NbW2Ge2Si4 [#107] was studied in DFT (PBEsol), where its heat of formation equals -0.37 eV atom⁻¹. CuAg3Hg2Sn2S4Se4 [#1] was studied in DFT (PBEsol), where its heat of formation equals -0.23 eV atom⁻¹. arsenopyrite-type FeAsSe was studied in HSE06 hybrid DFT, where its heat of formation equals -0.10 eV atom⁻¹. When KNbO3 (orthorhombic perovskite, Amm2) is measured, the formation enthalpy is -1336 kJ/mol (powder, 298 K, oxide melt solution calorimetry with thermochemical cycle). Within DFT (PBEsol), rhombohedral KNbO3 [#160] is found to have a heat of formation of -2.65 eV atom⁻¹. X1-Lu2SiO5 was studied in optB86b-vdW (remark: doubtful: it includes the strain energy of another functional's geometry), where its heat of formation equals -3.53 eV atom⁻¹. Cd6SO5 [#146] was studied in HSE06 hybrid DFT, where its heat of formation equals -0.96 eV atom⁻¹. Mg6SeS5 [#6] was studied in DFT (PBEsol), where its heat of formation equals -1.38 eV atom⁻¹. Ta3Mo [#129] was studied in DFT-LDA (remark: doubtful: it includes the strain energy of another functional's geometry), where its heat of formation equals -0.09 eV atom⁻¹. Within PBEsol+D3, InGaAlSb3 [P3m1] (remark: doubtful: it includes the strain energy of another functional's geometry) is found to have a heat of formation of -0.09 eV atom⁻¹. Within revTPSS, MgPb4S4Se [#44] (remark: doubtful: it includes the strain energy of another functional's geometry) is found to have a heat of formation of -0.71 eV atom⁻¹. Within vdW-DF2, HfSeTe [#164] (remark: doubtful: it includes the strain energy of another functional's geometry) is found to have a heat of formation of -1.01 eV atom⁻¹. Within HSE06 hybrid DFT, Fr2ScAgCl6 [#225] is found to have a heat of formation of -1.92 eV atom⁻¹.